First-principles data

- GaPt$_3$Sc$_4$ (R$\bar{3}$m): r2SCAN formation energy per atom -1.15 eV per atom
- GeIn$_4$Se$_4$(111) surface (Pa$\bar{3}$): r2SCAN (remark: may be polar) specific surface energy 0.55 J/m²
- O$_{15}$Sr$_3$Ta$_5$ (P4/mbm): r2SCAN ρ$_{calc}$ 7.63 g/cm³, energy relative to the most stable decomposition products 32 meV/atom, atomization energy per atom 7.06 eV per atom, density of states at the Fermi energy 0.11 per eV per atom
- epsilon-Hf$_3$N$_2$: r2SCAN volume per atom 13.8 Å³/atom
- stannite CdCu$_2$GeTe$_4$, temperature: 300: r²SCAN+rVV10 lattice contribution to the thermal conductivity at 300 K, maximized over direction (Boltzmann equation, r2SCAN functional) 5.53 W/(m·K), average lattice thermal conductivity κ$_L$ at 300 K without isotope scattering (Boltzmann transport equation, r2SCAN) 5.21 W/(m·K), proportion of heat-carrying phonon scattering due to four-phonon interactions in an r2SCAN BTE calculation at 300 K 17.5 %, mean free path above which phonons carry half of the heat at 300 K (Boltzmann transport, r²SCAN) 99.0 nm, κ$_{ph}$,a (300 K, r2SCAN BTE) 5.53 W/(m·K), phonon thermal conductivity along b at 300 K from r²SCAN Boltzmann transport calculations 5.53 W/(m·K)
- BiO$_6$RuTi(2$\bar{1}$$\bar{1}$2) surface (P312): r2SCAN specific surface energy 0.82 J/m²
- β-InSe (P63/mmc): HSE06 computed minimum direct energy gap 1.11 eV [measured: band gap = 1.34 eV (as the energy of the lowest free exciton, at 17 K, by optical absorption, on a single crystal)]
- Pu2Si3 (Fmmm), wavelength: 555, thickness: 200: r²SCAN, from the optical spectrum ħω_p (Drude) 1.07 eV
- Tb4O4S3 (Amm2): r²SCANh (remark: 4f levels left out) computed band gap 3.10 eV
- rock-salt NbC (Fm-3m): r2SCAN formation energy per atom -0.64 eV per atom [measured: formation enthalpy = -138 kJ/mol (298 K)]
- La3Cu2Ge4 (C2/m): r2SCAN volume per atom 22.5 Å³/atom
- Cu$_3$HfTe$_4$ (Pmc2$_1$): rev-vdW-DF2 energy relative to the most stable decomposition products 66 meV/atom, density of states at the Fermi energy 0.30 per eV per atom
- BaCoO$_5$Y$_2$ (P2$_1$/c): r²SCAN+U maximum local magnetic moment 2.50 μ_B, magnetization 0.00 T, magnetic energy difference ΔE = E$_{other}$ − E$_{FM}$ (lowest-energy other order) -1 meV per magnetic atom
- AlIn$_2$P$_3$ (I$\bar{4}$m2): r²SCAN+rVV10 κ$_{ph}$,a (300 K, r2SCAN BTE) 38.56 W/(m·K), phonon thermal conductivity along b at 300 K from r²SCAN Boltzmann transport calculations 38.56 W/(m·K), κ$_{ph}$ ∥ c (300 K, BTE, r2SCAN) 26.10 W/(m·K), mean free path above which phonons carry half of the heat at 300 K (Boltzmann transport, r²SCAN) 543.3 nm, average lattice thermal conductivity κ$_L$ at 300 K without isotope scattering (Boltzmann transport equation, r2SCAN) 34.50 W/(m·K), r2SCAN+rVV10 four-phonon scattering fraction for heat-carrying modes at 300 K 11.8 %
- Cu$_4$STe$_5$(100) surface (Pmmn): r2SCAN work function φ 5.08 eV
- CdCN2 (R-3m): r²SCAN+rVV10 maximum M$_2$ (longitudinal acoustic mode) 1.09 10⁻¹⁵ s³/kg, maximum n⁷p²/(ρv) for Brillouin scattering 207.2 10⁻⁹ m² s/kg, pressure derivative of the average refractive index (dn/dP) 2.21 10⁻³ per GPa, maximum stress-optic constant C 63.97 per TPa
- Hg2GeSiAs4 (I-4), (116) surface: PBEsol specific surface energy 0.53 J/m²
- Cd$_3$Hf$_2$O$_7$ (Cmc2$_1$): an optimally tuned hybrid (PBE-based, with a spin-orbit correction) computed direct–fundamental bandgap difference (optimally tuned hybrid functional) 0.00 eV
- Al$_2$AsCuSe$_2$ (I$\bar{4}$m2): r²SCAN+rVV10 lattice contribution to the thermal conductivity at 300 K, maximized over direction (Boltzmann equation, r2SCAN functional) 10.83 W/(m·K)
- GeHf$_3$O$_8$ (I$\bar{4}$2m): r2SCAN ε$_{inf}$ 4.52, lowest optical phonon frequency 89 1/cm, highest optical phonon frequency for q → 0 including the nonanalytic term 795 1/cm
- Cu$_2$GeTe$_4$Zn (I$\bar{4}$): r2SCAN modulus of rigidity (G) 27 GPa, E 69 GPa
- chalcopyrite AgGaSe2 (I-42d): r2SCAN EPC constant λ at a p-type doping level of 0.1 holes/atom (r2SCAN) 0.37, r2SCAN ω$_{ln}$ for hole doping of 0.1 per atom 8.6 meV, superconducting T$_c$ from an anisotropic r2SCAN calculation at a hole concentration of 0.1 per atom 0.2 K, r2SCAN superconducting transition temperature at a doping of 0.1 holes per atom 0.2 K
- Y3NiGe2 (Pnma), (201) surface: r²SCAN+rVV10 work function φ 3.66 eV
- stannite Cu$_2$GeS$_4$Zn: r²SCANh static relative permittivity 9.2